C12H16Cl2CuN4O8 (P-1) by SCAN+rVV10 => magnetization M 0.02 μB per atom
Sc3CoAu2 (P4/mmm) by DFT-PBEsol => magnetization M 0.08 μB per atom
MgTiVO4 (Cm) by WC (remark: not the ground state) => magnetization M 0.33 μB per atom
Co2Pt (P-3m1), -1% equibiaxial strain in (0001) by PBEsol+SOC => magnetization M 1.20 μB per atom
U3Sb4 (I-43d), +2.4% biaxial strain in the (111) plane by DFT-r2SCAN => magnetization M 0.92 μB per atom; vs expt.: unstrained U3Sb4 (Th3P4 type, I-43d): saturation moment per atom = 0.669 μB
ZrCr2Ge2 (I4/mmm), at 7.5 GPa by r2SCAN+rVV10 => magnetization M 0.00 μB per atom
L10 iron platinum (P4/mmm) by SCAN => magnetization M 1.75 μB per atom; vs expt.: net moment = 1.7 μB/atom
CrPt (P4/mmm) by PBEsol+SOC => magnetization M 0.00 μB per atom